[GGA-PBE] rock-salt GeSe [Fm-3m]: formation energy = -0.22 eV per atom; vs expt.: GeSe (Pnma): formation enthalpy = -50.3 kJ/mol, or -0.26066 eV/atom (298.15 K)
[LAK] trigonal Cd₄SSeTe₂ [P3m1], P3m1 ordered phase, 40% dissimilar pairs: theoretical band gap = 0.70 eV
[r²SCAN] face-centered cubic molybdenum: volume = 15.9 Å³ per atom; vs expt.: Mo (Im-3m): volume = 15.59 Å³/atom (diffraction)
[r²SCAN] rhombohedral Pb₂NBr [R3̄m]: density of states within about 0.2 eV of the Fermi level = 0.093 states/eV per atom
[GGA-PBEsol] hcp Y [P63/mmc], -1.2% biaxial strain in the (0001) plane (remark: doubtful): mean Fermi velocity = 2.513 10⁵ m/s
[GGA-PBE] rhombohedral HfTiC [R3m]: formation energy = -0.68 eV per atom
[MACE-MPA-0+D3(BJ) (machine-learned potential)] In4TeSe2S [P3m1]: lowest optical phonon at the zone centre (negative if imaginary) = 15.53 cm⁻¹
[GGA-PBEsol] Cd2Sn2S3Se [Cm], at 2 GPa: theoretical band gap = 0.00 eV